Within MACE-MPA-0 (machine-learned potential), AlInO3 [Pm-3m] is found to have a Voigt–Reuss–Hill shear modulus of 76.19 GPa, an aggregate Young's modulus Y (VRH) of 194.7 GPa, an elastic constant C11 of 238.7 GPa, an elastic constant C12 of 99.77 GPa, an elastic constant C44 of 81.04 GPa and a Poisson's ratio (Hill) of 0.278. TaW3GeSi7 [Cm] (+3% uniaxial strain along [010]) was studied in r²SCAN, where its calculated bandgap equals 0.00 eV. Within GGA-PBE, BN2Sc [P3m1] is found to have an average volume per atom of 10.3 A^3/atom. L11 CoPt [R-3m] was studied in GGA-PBE, where its DOS within ~0.2 eV of EF equals 1.008 states/eV per atom, its average band velocity magnitude at EF equals 4.062 10⁵ m/s, its spin polarization P close to the Fermi level equals -63.40 % and its largest local magnetic moment (spin contribution) equals 1.881 μ_B. In experiments on CoPt (P4/mmm), the ordered moment is 1.7 μB (powder, for Co, neutron diffraction). Within PBE0, Al2InSb3 [P3m1] is found to have a calculated minimum direct band gap of 1.752 eV. bismuth [Fm-3m] was studied in GGA-PBE, where its N(EF) equals 0.722 states/eV per atom and its average band velocity magnitude at EF equals 12.25 10⁵ m/s. Within GFN1-xTB (tight binding), Mo2NbS8W [Pmm2] (remark: doubtful: it relaxed to a cell whose proportions differ from the given one's by over 8%) is found to have a DOS within ~0.4 eV of EF of 0.293 states/eV per atom, a Voigt–Reuss–Hill shear modulus of 23.74 GPa, an aggregate Young's modulus Y (VRH) of 62.11 GPa and a Poisson's ratio (Hill) of 0.308. Within r²SCAN, Mo2SiGe3 [Pm] is found to have a cell parameter a of 6.278 Å, a length of lattice vector b of 3.428 Å, a c-axis length of 8.534 Å, a calculated density of 7.918 g/cm^3, an average nearest-neighbor distance of 2.566 Å and a conventional unit cell angle β of 90.12 °.